First-principles data

| crystal | symmetry | case | measured | method | remark | result |
|---|---|---|---|---|---|---|
| Hf2ZrSnSe7S | Cm | - | - | r2SCAN+rVV10 | - | volume 26 Å³ per atom |
| Hf6GaBi2 | P-62m | - | - | GGA-PBEsol | - | elastic stiffness coefficient c33 148.2 GPa; elastic stiffness coefficient c44 65.15 GPa; ν_VRH 0.301; longitudinal wave velocity of the polycrystalline aggregate 3.754 km/s; polycrystalline transverse sound velocity 2.004 km/s; ΘD (elastic) 239.9 K |
| AgCd2InSe4 | I-42m | Zr substituting for In, 1 in 4 | - | r²SCAN | doubtful: the moment doesn't fit the electron count, so bands are partly filled on this k-mesh | theoretical largest eigenvalue gap in the neighborhood of the Fermi level 0.926 eV; theoretical occupied-unoccupied gap 0.000 eV |
| CoCu7 intermetallic | No. 139 | neutral copper vacancy defect (site 3 of 3), 32 atoms per supercell | - | GGA-PBEsol | - | mean density of states in a window of roughly ±0.4 eV centred on EF 0.709 states/eV per atom; net magnetic moment of the simulation cell (spin only) 0.000 Bohr magnetons; maximum spin magnetic moment on a single atom 1.323 Bohr magnetons |
| stishovite (SiO2) | - | carbon at the silicon position, site fraction 1/16 | undoped SiO2 (P42/mnm): optical gap 8.75 eV (single crystal, 290 K, optical absorption threshold) | SOGGA11-X | - | theoretical largest eigenvalue gap in the neighborhood of the Fermi level 7.414 eV; theoretical occupied-unoccupied gap 7.414 eV |
| CuAl3As2Se2 | No. 115 | - | - | M06-HF | - | theoretical largest eigenvalue gap in the neighborhood of the Fermi level 6.722 eV; theoretical occupied-unoccupied gap 6.722 eV |
| ZrSnS3Se | No. 12 | neutral antisite sulfur on the tin sublattice (next to 6 S), 24 atoms per supercell | - | HSE | - | theoretical largest eigenvalue gap in the neighborhood of the Fermi level 0.812 eV; theoretical occupied-unoccupied gap 0.812 eV |
| Te2As2S | No. 2 | freestanding sheet, thickness of 2 layers | - | mBEEF | - | theoretical lowest direct bandgap 0.501 eV |
| V2Mo3 intermetallic | No. 166 | (10-11) face, 3.6 Å thick | - | r²SCAN | - | workfunction 3.8 eV |
| MgRh3In2 | P4/mmm | Cd substituting for In, 1 in 8 | - | GGA-PBEsol | - | substitution energy 0.8 eV |
| silver gallium oxide (AgGaO2) | No. 33 | zinc at the gallium position, site fraction 1/8 | - | GGA-PBEsol | - | net magnetic moment of the simulation cell (spin only) 0.986 Bohr magnetons; maximum spin magnetic moment on a single atom 0.118 Bohr magnetons |
| rubidium potassium platinum oxide (RbKPt2O4) | No. 38 | (010) face, 4.7 Å thick | - | DFT-LDA | - | mean density of states in a window of roughly ±0.2 eV centred on EF 0.521 states/eV per atom |
| scheelite-type RbO4I | - | - | - | SevenNet-0 (machine-learned potential) | - | heat of formation -0.8 eV atom⁻¹ |
| Pb2SnSe2Te | No. 164 | chlorine at the tellurium position, site fraction 1/4 | - | DFT-LDA | doubtful: it includes the strain energy of another functional's geometry | substitution energy -0.8 eV |
| alpha-Cr(311) surface | - | 6.4 Å thick | - | r²SCAN | - | average distance from each atom to its closest neighbor 2.244 Å; film thickness measured between the outermost atomic centers 5.496 Å; shortest interatomic distance 2.133 Å |
| Heusler ZrCo2Al(110) surface | - | 10.6 Å thick | - | HSE12s | doubtful: it includes the strain energy of another functional's geometry | specific surface energy 2.1 J/m² |
| AgInBi intermetallic | No. 71 | (001) face, 17.6 Å thick | - | r2SCAN+SOC | - | workfunction 4.3 eV |
| scandium nickel silicide (Sc2Ni3Si) | No. 194 | neutral scandium vacancy defect, 36-atom supercell, referenced to the pure elements | - | HSE | doubtful: it includes the strain energy of another functional's geometry | E_form 1.9 eV |
| ramsdellite-type TiO2 | - | hydrogen at the oxygen position (site 2 of 2), site fraction 1/16 | undoped TiO2 (anatase, I41/amd): band gap 3.2 eV (bulk) | M06-2X | doubtful | theoretical largest eigenvalue gap in the neighborhood of the Fermi level 3.649 eV; theoretical occupied-unoccupied gap 3.649 eV |
| double perovskite Ba2YSbO6 | Fm-3m | Sn substituting for Sb, 1 in 4 | - | DFT-LDA | doubtful: it includes the strain energy of another functional's geometry | substitution energy 1.4 eV |
| Sr5Ca2 intermetallic | No. 15 | (001) face, 5.3 Å thick | - | GGA-PBEsol | - | mean density of states in a window of roughly ±0.2 eV centred on EF 1.235 states/eV per atom |
| zinc indium oxide (Zn2In2O5) | No. 160 | - | - | MACE-MPA-0 (machine-learned potential) | - | heat of formation -1.6 eV atom⁻¹ |
| iron gold antimonide (FeAuSb4) | No. 14 | (001) face, 12.9 Å thick | - | DFT-LDA | doubtful: it includes the strain energy of another functional's geometry | specific surface energy 0.7 J/m² |
| tin titanium niobium sulfide (SnTiNb2S8) | No. 8 | freestanding sheet, thickness of 2 layers | - | rVV10 | - | cleavage energy 0.5 J/m² |
| Hg4Zn2Se3Te3 | No. 6 | gallium at the mercury position (site 4 of 4), site fraction 1/8 | - | r²SCAN | - | theoretical occupied-unoccupied gap 0.000 eV |
| In7GaP4As4 | No. 25 | neutral oxygen in an interstitial position, 32-atom supercell, referenced to the pure elements | - | rMS-RPBEl | doubtful: it includes the strain energy of another functional's geometry | E_form -1.1 eV |
| rubidium sodium cadmium oxide (RbNaCdO2) | - | (001)-oriented film, ≈7-Å-thick layer with the outermost Rb substituted by K, indices in the ordered crystal's lattice basis | - | GGA-PBEsol | - | theoretical energy gap 1.4 eV |
| Co3Ga2 | P4/mmm | (110) surface, 5.9 Å film | - | HSE03 | - | theoretical energy gap 0.0 eV |
| NaMgSb | P4/nmm | Si substituting for Sb, 1 in 16 | - | N12 | - | substitution energy 1.7 eV |
| hafnium zirconium niobium nitride (Hf2Zr2NbN5) | No. 44 | (010) face, 9.0 Å thick | - | GGA-PBEsol | - | mean density of states in a window of roughly ±0.2 eV centred on EF 0.340 states/eV per atom |
| FeGa5 | I4/mcm | Zn substituting for Ga (2-fold site), 1 in 20 | - | HSE12s | - | mean density of states in a window of roughly ±0.4 eV centred on EF 0.278 states/eV per atom; spin polarization near EF -23.22 %; maximum spin magnetic moment on a single atom 3.090 Bohr magnetons |
| cadmium bromide (CdBr2) | No. 186 | - | CdBr2 (R-3m): optical gap 4.96 eV (lowest exciton absorption band) | r2SCAN+D4 | - | theoretical energy gap 3.5 eV |